DFT results

Ni2CoO6 (Pnnm) was studied in DFT-r2SCAN, where its cell volume per atom equals 9 Å3/atom. alpha-vanadyl sulfate (P4/n, tetragonal) was studied in r²SCAN+U+rVV10, where its cell volume per atom equals 11 Å3/atom. When it is measured, the volume is 11.48 Å³/atom (diffraction). Mg2MnNi2Cu (Cmcm, orthorhombic) was studied in DFT-r2SCAN, where its cell volume per atom equals 14 Å3/atom. ordered Cd0.5Zn0.5BeO2 (Pc, monoclinic) was studied in DFT-r2SCAN, where its cell volume per atom equals 10 Å3/atom.